Computed values

Pb3ZrTi2O9 [Pmm2], +2% biaxial strain in the (001) plane by HSE06 => theoretical band gap Eg 3.38 eV
Al2B2N3As [Amm2], on the lattice of Al2B2N3P by PBE => theoretical band gap Eg 0.00 eV
2H-SiC [P63mc], +2.4% biaxial strain in the (10-10) plane by GW (G₀W₀@PBE) => theoretical band gap Eg 2.94 eV; vs experiment: unstrained SiC (2H, P63mc): band gap = 3.2 eV
SnSi5C6 [Cm], -3.6% biaxial strain in the (001) plane by HSE06 => theoretical band gap Eg 2.65 eV
double perovskite Ba2YNbO6, +5.4% shear strain between [110] and [001] by r2SCAN => theoretical band gap Eg 3.48 eV; vs experiment: unstrained Ba2YNbO6 (Fm-3m): band gap = 3.8 eV (powder, diffuse reflectance)
Mn4Se3Te [Pmm2], -3.6% uniaxial strain along [100], other dimensions held by r2SCAN => theoretical band gap Eg 0.38 eV
GeSi5N8 [R-3m] by PBE0@PBE => theoretical band gap Eg 4.46 eV
Se [R-3] by rev-vdW-DF2 => theoretical band gap Eg 0.97 eV; vs experiment: band gap = 1.9 eV (rhombohedral (Se6 rings))
NiTi2 [Fm-3m] by WC => theoretical band gap Eg 0.00 eV
SrAgSF [P4/nmm] by r2SCAN => theoretical band gap Eg 1.77 eV
AlGaCuS4, sheet by optB88-vdW => theoretical band gap Eg 0.00 eV
Ni2GeSi [Pmn2_1], +2% uniaxial strain along [010] by PBEsol => theoretical band gap Eg 0.00 eV
LiF2H [R-3m], -1% biaxial strain in the (0001) plane by GW (G₀W₀@PBE) => theoretical band gap Eg 12.36 eV
ScAlO3 [R32] by GW (G₀W₀@PBE) => theoretical band gap Eg 6.99 eV
zinc-blende GaAs [F-43m] by PBEsol => theoretical band gap Eg 0.19 eV; vs experiment: band gap = 1.42 eV (zincblende, 298 K)
CoCl2 [P-3m1] by HSEsol => theoretical band gap Eg 4.02 eV; vs experiment: CoCl2 (R-3m): optical gap = 3.35 eV (single crystal, charge-transfer absorption edge)
IrCo3GeSi3 [R3], at 5 GPa by PBE => theoretical band gap Eg 0.00 eV
TaSi [Fm-3m] by PBE => theoretical band gap Eg 0.00 eV
LiMg2Pt [Fm-3m], +1% biaxial strain in the (111) plane by TPSS => theoretical band gap Eg 0.00 eV
LaBiFe2O6 [R32] by PBE => theoretical band gap Eg 0.00 eV; vs experiment: LaBiFe2O6 (orthorhombic perovskite, Pnma): band gap = 2.17 eV (ceramic, UV-Vis-NIR diffuse reflectance)
SnF4 [I4/mmm], +0.8% biaxial strain in the (001) plane by r²SCAN+D3(BJ) => theoretical band gap Eg 4.04 eV
InPbO2 [P4/mmm] by LDA => theoretical band gap Eg 0.00 eV
Ca2TiSnO6 [I4/m], on the lattice of Sr2TiSnO6 by LDA => theoretical band gap Eg 2.74 eV
BVO4 [I-4], at 2 GPa by GW (G₀W₀@PBEsol) => theoretical band gap Eg 5.29 eV